Computed values

NiIr [R-3m, no. 166] | r2SCAN meta-GGA | computed E_g 0.00 eV
NiTi3, film, in (001) orientation,, about 8 Å thick, with Cu for the outermost Ni | HSE06 hybrid DFT | computed E_g 0.00 eV
CaF2-type CoSi2 | r2SCAN+rVV10 | computed E_g 0.00 eV
(100) Cu2GeSSe2 surface [Cmc21, no. 36], 17.3 Å film | HSE06 hybrid DFT | computed E_g 1.36 eV
(100) BiCa2F surface [P4/nmm, no. 129], 11.6 Å film | HSE06 hybrid DFT | computed E_g 1.13 eV
Al3Ti2Zr2 [Cmmm, no. 65] | HSE06 hybrid DFT | computed E_g 0.00 eV
(11-20) NbZrCAs surface [P-3m1, no. 164], 6.7 Å film | optB88-vdW | computed E_g 0.00 eV
SnCa6SiNF [F-43m, no. 216] | HSEsol+SOC | computed E_g 0.56 eV
(10-10) Ir3VCa2 surface [P63/mmc, no. 194], 14.2 Å film | HSE12 | computed E_g 0.00 eV
(001) CoTi2 surface [I4/mmm, no. 139], 9.5 Å film | r2SCAN meta-GGA | computed E_g 0.00 eV [experiment: bulk CoTi2 (Fd-3m): band gap = 0 eV (a metal, no gap)]
(001) Zn3Hf2 surface [Cmcm, no. 63], 8.4 Å film | HISS | computed E_g 0.00 eV
Ru3Cr [Imm2, no. 44] | HSE06 hybrid DFT | computed E_g 0.00 eV
In2ZnSc, film, in (001) orientation,, about 7 Å thick ({0001} on the underlying hexagonal axes), with Mg for the outermost In | HISS+SOC | computed E_g 0.00 eV
CoGa2 [Fddd] | optPBE-vdW | computed E_g 0.00 eV
K2HSBr [P21/m], (010) surface, 14.4 Å film | HSE06 hybrid DFT | computed E_g 4.10 eV
(11-20) Cu2Co surface [P-6m2, no. 187], 4.9 Å film | HSEsol | computed E_g 0.00 eV